First-principles data

SevenNet-0 (machine-learned potential) gives Al2InScO6 (space group R3) an elastic stiffness coefficient c44 of 80.58 GPa, a Hill-averaged Poisson ratio of 0.284, a polycrystalline longitudinal elastic wave velocity vl of 7.573 km s⁻¹, a vt (polycrystal) of 4.161 km s⁻¹ and a θD^el of 634.4 K.

DFT-PBE gives fcc silver an elastic stiffness coefficient c44 of 41.62 GPa, a Hill-averaged Poisson ratio of 0.364, a polycrystalline longitudinal elastic wave velocity vl of 3.578 km s⁻¹, a vt (polycrystal) of 1.653 km s⁻¹ and a θD^el of 212.3 K. In experiments on it, the C44 is 46 GPa (fcc, single crystal), the Poisson's ratio is 0.367 (fcc), the longitudinal speed of sound is 3704 m/s, or 3.704 km/s (293 K), the transverse speed of sound is 1.61 km/s (isotropic) and the Debye temperature is 212 K (fcc, at T near the Debye temperature, x-ray diffraction).

DFT-PBE predicts that niobium phosphide (NbP) (space group I41md) has an elastic stiffness coefficient c44 of 105.8 GPa, a Hill-averaged Poisson ratio of 0.257, a polycrystalline longitudinal elastic wave velocity vl of 7.202 km s⁻¹, a vt (polycrystal) of 4.119 km s⁻¹ and a θD^el of 540.9 K. Experiment gives it a C44 of 109 GPa (tetragonal non-centrosymmetric, single crystal, 77 K, ultrasound pulse-echo).

DFT-PBE predicts that niobium carbide (NbC) (space group Fm-3m) (on the lattice of HfC) has an elastic stiffness coefficient c44 of 148.4 GPa, a Hill-averaged Poisson ratio of 0.168, a polycrystalline longitudinal elastic wave velocity vl of 7.387 km s⁻¹, a vt (polycrystal) of 4.666 km s⁻¹ and a θD^el of 656.4 K. Experiment gives unstrained NbC (Fm-3m) a Poisson's ratio of 0.22 (experiment of Brown et al. 1966) and a Debye temperature of 761 K (calorimetric, per gram-atom of alloy, low-temperature heat capacity). Experiment gives unstrained NbC (rock salt, Fm-3m) a C44 of 150 GPa (single crystal).

PET-OMat-S (machine-learned potential) gives Al8BSi5 (space group R-3m) an elastic stiffness coefficient c44 of 5.75 GPa, a Hill-averaged Poisson ratio of 0.425, a polycrystalline longitudinal elastic wave velocity vl of 6.096 km s⁻¹, a vt (polycrystal) of 2.205 km s⁻¹ and a θD^el of 274.7 K.

PET-MAD-S 1.6 (machine-learned potential) gives HgZnSSe (space group R3m) an elastic stiffness coefficient c44 of 18.56 GPa, a Hill-averaged Poisson ratio of 0.342, a polycrystalline longitudinal elastic wave velocity vl of 3.622 km s⁻¹, a vt (polycrystal) of 1.776 km s⁻¹ and a θD^el of 204.9 K.

GFN1-xTB (tight binding) gives ordered In0.25Ga0.5Sc0.25N (space group P-42m) an elastic stiffness coefficient c44 of 29.19 GPa.

DFT-r2SCAN gives cadmium oxide (CdO) (space group P63mc) an elastic stiffness coefficient c44 of 14.81 GPa, a Hill-averaged Poisson ratio of 0.430, a polycrystalline longitudinal elastic wave velocity vl of 4.443 km s⁻¹, a vt (polycrystal) of 1.559 km s⁻¹ and a θD^el of 208.0 K. Experimentally, CdO (cubic, Fm-3m) has a Debye temperature of 415 K.

DFT-PBEsol gives Ag2LiGe (space group Fm-3m) (on the lattice of LiPd2Ge) an elastic stiffness coefficient c44 of 92.17 GPa and a Hill-averaged Poisson ratio of 0.372.

PET-OMAD-S+D3(BJ) (machine-learned potential) gives Zn2Cd4S3Se3 (space group P3m1) an elastic stiffness coefficient c44 of 15.73 GPa, a Hill-averaged Poisson ratio of 0.367, a polycrystalline longitudinal elastic wave velocity vl of 4.049 km s⁻¹, a vt (polycrystal) of 1.855 km s⁻¹ and a θD^el of 216.7 K.

DFT (LDA) gives face-centered cubic iridium an elastic stiffness coefficient c44 of 297.1 GPa, a Hill-averaged Poisson ratio of 0.242, a polycrystalline longitudinal elastic wave velocity vl of 5.690 km s⁻¹, a vt (polycrystal) of 3.320 km s⁻¹ and a θD^el of 456.7 K. Experimentally, Ir (Fm-3m) has a C44 of 256 GPa (fcc, 298 K), a Poisson's ratio of 0.26 (fcc, 298 K, annealed), a longitudinal speed of sound of 5380 m/s (fcc, 293 K), a transverse speed of sound of 3050 m/s (fcc) and a Debye temperature of 420 K (low-temperature value).

DFT-PBEsol gives rock-salt zirconium nitride (space group Fm-3m) an elastic stiffness coefficient c44 of 126.4 GPa, a Hill-averaged Poisson ratio of 0.248, a polycrystalline longitudinal elastic wave velocity vl of 8.123 km s⁻¹, a vt (polycrystal) of 4.702 km s⁻¹ and a θD^el of 682.3 K. In experiments on it, the C44 is 138 GPa (295 K, neutron scattering), the Poisson's ratio is 0.25 and the Debye temperature is 515 K (B1, calorimetric, computed per mole of metal atoms, not per mole of all atoms, low-temperature specific heat).

MACE-MPA-0 (machine-learned potential) predicts that RuAg2Co3 (space group P3m1) has an elastic stiffness coefficient c44 of 37.16 GPa, a Hill-averaged Poisson ratio of 0.332, a polycrystalline longitudinal elastic wave velocity vl of 4.851 km s⁻¹, a vt (polycrystal) of 2.431 km s⁻¹ and a θD^el of 338.3 K.

SevenNet-l3i5 (machine-learned potential) gives Th5Sb3 (space group P63/mcm) an elastic stiffness coefficient c44 of 12.84 GPa, a Hill-averaged Poisson ratio of 0.365, a polycrystalline longitudinal elastic wave velocity vl of 3.083 km s⁻¹, a vt (polycrystal) of 1.421 km s⁻¹ and a θD^el of 153.6 K.

PET-OMAD-S (machine-learned potential) predicts that InZn5 (space group R32) has an elastic stiffness coefficient c44 of 24.55 GPa.

DFT-r2SCAN predicts that rhodium (Rh) (space group Fm-3m) has an elastic stiffness coefficient c44 of 197.2 GPa, a Hill-averaged Poisson ratio of 0.257, a polycrystalline longitudinal elastic wave velocity vl of 6.355 km s⁻¹, a vt (polycrystal) of 3.637 km s⁻¹ and a θD^el of 502.0 K. Experimentally, it has a C44 of 184 GPa (single crystal), a Poisson's ratio of 0.26 (fcc, 293 K), a longitudinal speed of sound of 6190 m/s, a transverse speed of sound of 3.64 km/s and a Debye temperature of 480 K (compiled low-temperature limit).

PET-OMat-S (machine-learned potential) predicts that MoV5N6 (space group P-6m2) has an elastic stiffness coefficient c44 of 205.4 GPa, a Hill-averaged Poisson ratio of 0.225, a polycrystalline longitudinal elastic wave velocity vl of 9.921 km s⁻¹, a vt (polycrystal) of 5.911 km s⁻¹ and a θD^el of 940.7 K.

optB86b-vdW predicts that fluorite-type Sn2Pt has an elastic stiffness coefficient c44 of 20.02 GPa, a Hill-averaged Poisson ratio of 0.388, a polycrystalline longitudinal elastic wave velocity vl of 3.544 km s⁻¹, a vt (polycrystal) of 1.518 km s⁻¹ and a θD^el of 179.8 K.

rigid-ion Morse (force field) predicts that ZrAl2CaO6 (space group P4/mmm) has an elastic stiffness coefficient c44 of 134.6 GPa.

PET-MAD-S 1.6 (machine-learned potential) gives ordered In0.8Ga0.2P (space group R3m) an elastic stiffness coefficient c44 of 28.93 GPa.

GFN1-xTB (tight binding) predicts that ordered Sn0.25Si0.75 (space group R-3m) has an elastic stiffness coefficient c44 of 33.06 GPa, a Hill-averaged Poisson ratio of 0.324, an empirically predicted hardness HV of 4.935 GPa, a polycrystalline longitudinal elastic wave velocity vl of 5.985 km s⁻¹, a vt (polycrystal) of 3.053 km s⁻¹ and a θD^el of 352.9 K.

DFT-PBEsol predicts that Mg4TiN4 (space group P-43m) has an elastic stiffness coefficient c44 of 74.16 GPa, a Hill-averaged Poisson ratio of 0.253, a polycrystalline longitudinal elastic wave velocity vl of 8.932 km s⁻¹, a vt (polycrystal) of 5.136 km s⁻¹ and a θD^el of 734.8 K.

PET-OMat-S (machine-learned potential) predicts that Al2Sn (space group P6222) has an elastic stiffness coefficient c44 of 3.43 GPa.

GFN1-xTB (tight binding) predicts that Ge3Sn (space group P-4m2) has an elastic stiffness coefficient c44 of 33.30 GPa, a Hill-averaged Poisson ratio of 0.323, an empirically predicted hardness HV of 4.194 GPa, a polycrystalline longitudinal elastic wave velocity vl of 4.449 km s⁻¹, a vt (polycrystal) of 2.276 km s⁻¹ and a θD^el of 256.0 K.